When rocksalt RbF is calculated with PBE0, the theoretical least direct gap is 8.41 eV and the density is 3.77 g/cm³. Measurements on it find a band gap of 10.0 eV (approximate value) and a density of 3.8665 g/cm³ (NaCl structure). When α-B₂O₃ (space group P3₁21) is calculated with HSE06, the theoretical least direct gap is 8.63 eV and the density is 2.42 g/cm³. When B2O3 (P3121) is measured, the density is 2.56 g/cm³ (B2O3-I (hexagonal)). We ran r2SCAN, from the optical spectrum on Dy₂Sc₂S₅ (space group C2/m) and found that its plasma energy of the free electrons is 3.82 eV. We ran r2SCAN on Tl₂PbMo₂O₈ (space group R-3m) and found that its density-of-states mass of the electrons is 5.74 mₑ, its electron mass in the lightest direction is 1.32 mₑ, its electron mass in the heaviest direction is 34.47 mₑ, its electrons' distance to the next band at their edge is 0.00 eV, its density-of-states mass of the holes is 5.83 mₑ and its hole mass in the lightest direction is 1.85 mₑ. When monoclinic LiMnO2 (space group C2/m) is calculated with r2SCAN+U, the volume is 9.2 Å³ per atom. Measurements on LiMnO2 (Pmmn) find a volume of 9.23 Å³/atom (diffraction). We ran G0W0 with spin-orbit coupling on KAuI2 (space group C2/m) and found that its theoretical band gap is 4.52 eV. When NbBrCl₃ (space group C2/m) is calculated with r2SCAN+rVV10 with independent particles and HSE06's gap, where absorption reaches 1 per μm (remark: 0.59 eV above the gap), the photon energy at which absorption reaches 1 per μm is 2.62 eV. When CaSi2H4I2 (space group C2/m) is calculated with G0W0 with spin-orbit coupling, the theoretical band gap is 4.40 eV. When LaLuO₃ (space group R3c) (temperature: 300) is calculated with Boltzmann equation in PET-OMat, on a structure that the potential relaxed and DFT didn't, the share of the lattice thermal conductivity that is tunnelling between modes at 300 K by the Boltzmann equation in a learned potential is 5 %, the share of the heat-carrying phonons' scattering that is by four-phonon collisions at 300 K by the Boltzmann equation in a learned potential is 5 % and the free path beyond which half of the heat is carried at 300 K by the Boltzmann equation in a learned potential is 68.2 nm. When Ti2BC (space group R-3m) is calculated with r2SCAN, the energy of formation is -0.94 eV per atom. We ran r2SCAN+rVV10 on CaTl₃F (space group P4/nmm) and found that its energy of formation is -1.35 eV per atom. We ran r2SCAN+rVV10 on InSb2S4Cl (space group C2/m) and found that its net moment is 0.00 μB per atom. We ran r2SCAN+rVV10 on TaO₂(OH)·H₂O (space group Pc) and found that its net moment is 0.00 μB per atom. When Ti₂O₂F (space group I4/mmm) is calculated with r2SCAN, the density is 4.70 g/cm³, the energy above competing phases is 72 meV/atom and the states at Fermi level is 0.48 per eV per atom. We ran HSE06 on Pr₂Sn₂O₇ (space group Fd-3m) (remark: 4f levels left out) and found that its theoretical band gap is 4.39 eV. When tetragonal CsAuCl₃ perovskite (space group I4/mmm) (gap: own, wavelength: 589, thickness: 30) is calculated with r2SCAN with independent particles and r2SCAN's gap, at long wavelengths, the long-wave refractive index by independent particles is 2.85 and the long-wave birefringence by independent particles is 1.312. We ran r2SCAN on AlB2-type MgB₂ and found that its energy of formation is -0.18 eV per atom. Measurements on it find a formation enthalpy of -55.66 kJ/mol (calorimetry). We ran r2SCAN on LiCu (space group P4/mmm) and found that its net moment is 0.00 μB per atom. When PtBr₂ (space group R-3) is calculated with r2SCAN+rVV10, the theoretical least direct gap is 1.46 eV. When LiPd2Cu (space group R-3m) is calculated with a learned potential, on a structure that the potential relaxed and DFT didn't, the volume by a learned potential, on a structure that it relaxed and DFT didn't is 13.37 Å³ per atom, the formation energy by a learned potential, on a structure that it relaxed and DFT didn't is -0.240 eV per atom and the energy above rivals by a learned potential, on a structure that it relaxed and DFT didn't is 64 meV per atom. When Cs₂InGaBr₆ (space group Fm-3m) is calculated with r2SCAN+rVV10, the energy of formation is -1.36 eV per atom. We ran r2SCAN+rVV10 on Ca₃HfBi₅ (space group P6₃/mcm) and found that its volume is 28.8 Å³ per atom. When Ba₃MgTe₂F₄ (space group I-4m2) is calculated with HSE06, the theoretical band gap is 3.22 eV. When Li2YCu2Si2 (space group P63/mmc) is calculated with r2SCAN, the energy of formation is -0.46 eV per atom.